Computed values

r2SCAN+rVV10 run on monoclinic PNH3Cl3 [P21/m] finished: volume per atom = 16.0 Å3/atom
r²SCAN run on monoclinic copper hydroxyfluoride (Cu(OH)F) [Cc] finished: net spin moment = 0.00 Bohr magnetons per atom
GGA-PBE run on V3Te4 [C2/m] finished: highest magnetic moment on any atom = 1.95 μB, saturation magnetic polarisation Js = 0.00 T, spin polarization ratio at the Fermi energy (absolute value) = 0.0 %, energy of the lowest non-ferromagnetic order relative to the ferromagnetic state = -29 meV per magnetic atom
r2SCAN+rVV10 run on triclinic Na(HF)2F·H2O [P-1] finished: volume per atom = 9.1 Å3/atom
HSE run on KLaZr2S6 [C2/m] finished: calculated band gap Eg = 2.76 eV
r2SCAN+rVV10 run on monoclinic LiCuFe2Se4 (lithium copper iron selenide) [Pc] finished: calculated Eg (direct) = 0.77 eV
r²SCAN run on tetragonal RbZn4P3 (rubidium zinc phosphide) [P4/mmm] finished: theoretical density = 4.43 g/cc, formation energy ΔEcp relative to the most competing phases = -19 meV atom⁻¹, cohesive energy per atom = 2.51 eV/atom
GGA-PBE run on tetragonal Be13C5N2 [I-4m2] finished: heat of formation = -0.39 eV/atom
GGA-PBE run on LaRh3Si2 [P6/mmm] finished: heat of formation = -1.02 eV/atom
HSEsol run on hexagonal RbAuTe (rubidium gold telluride) [P63/mmc] finished: calculated band gap Eg = 0.00 eV
HSE run on KNaZnO2 [C2/c] finished: calculated Eg (direct) = 3.45 eV
r²SCAN run on Ti2IrAu [Fm-3m] finished: heat of formation = -0.54 eV/atom
r²SCAN run on triclinic Ag6Al2Si2O9 [P-1] finished: calculated Eg (direct) = 1.25 eV
HSEsol run on monoclinic YScCl3 (yttrium scandium chloride) [C2/m] finished: calculated Eg (direct) = 1.12 eV, theoretical density = 3.42 g/cc
r²SCAN run on MnCo2Ni [Fm-3m] finished: heat of formation = 0.02 eV/atom
r2SCAN+rVV10 run on Eu(PF6)Br [R3m] (remark: the magnetic order is undecided) finished: highest magnetic moment on any atom = 6.81 μB, saturation magnetic polarisation Js = 0.56 T, energy of the lowest non-ferromagnetic order relative to the ferromagnetic state = 0.0 meV per magnetic atom
r²SCAN run on K2Au15Pb2 [R-3m] finished: net spin moment = 0.00 Bohr magnetons per atom
r2SCAN+rVV10 run on monoclinic CaGdAgS3 (calcium gadolinium silver sulfide) [C2/c] finished: theoretical density = 5.01 g/cc, formation energy ΔEcp relative to the most competing phases = 22 meV atom⁻¹, cohesive energy per atom = 4.98 eV/atom
r²SCAN run on tetragonal MnFeP (manganese iron phosphide) [P4/nmm] finished: volume per atom = 12.8 Å3/atom
HSE run on Li3CuS2 [I-42d] finished: calculated band gap Eg = 3.38 eV
r2SCAN+U run on monoclinic CaFeF6 (calcium iron fluoride) [Cc] finished: volume per atom = 13.8 Å3/atom
GGA-PBE run on tetragonal MnTiO4 (manganese titanium oxide) [I41md] finished: calculated Eg (direct) = 0.77 eV
r2SCAN+rVV10 run on BeNiS2 [P-4m2] finished: heat of formation = -0.81 eV/atom
GGA-PBE run on rhombohedral Cu3Be7B2 (copper beryllium boride) [R3m] finished: heat of formation = 0.02 eV/atom
r²SCAN run on orthorhombic LuThPd2 intermetallic [Pmma] finished: theoretical density = 11.32 g/cc, cohesive energy per atom = 5.49 eV/atom, density of states at the Fermi energy = 0.686 per eV per atom
r²SCAN run on tetragonal Ag5AsO4 [I-4] finished: heat of formation = -0.46 eV/atom
r2SCAN+D4 run on β-NaFeO2-type lithium thiogallate finished: volume per atom = 19.8 Å3/atom; vs expt.: volume 19.90 Å³/atom (diffraction)
r²SCAN run on monoclinic Gd3FeAl5 intermetallic [C2/m] finished: net spin moment = 2.29 Bohr magnetons per atom
r²SCAN run on triclinic K3RuO4 (potassium ruthenium oxide) [P-1] finished: theoretical density = 3.43 g/cc, formation energy ΔEcp relative to the most competing phases = 15 meV atom⁻¹, cohesive energy per atom = 3.98 eV/atom
PBE with spin-orbit coupling in second variation run on NaMnWCl6 [R3] finished: magneto-crystalline anisotropy coefficient K within GGA-PBE = -0.73 MJ/m³, magnetocrystalline anisotropy energy per magnetic atom (PBE) = -0.492 meV, orbital moment at the site with the largest magnetic moment (PBE) = 0.010 μB
r2SCANh run on CuGa2PN4 [I-4] finished: calculated Eg (direct) = 2.47 eV, theoretical density = 5.83 g/cc
r²SCAN run on tetragonal VNi6Al intermetallic [P4/mmm] finished: calculated band gap Eg = 0.00 eV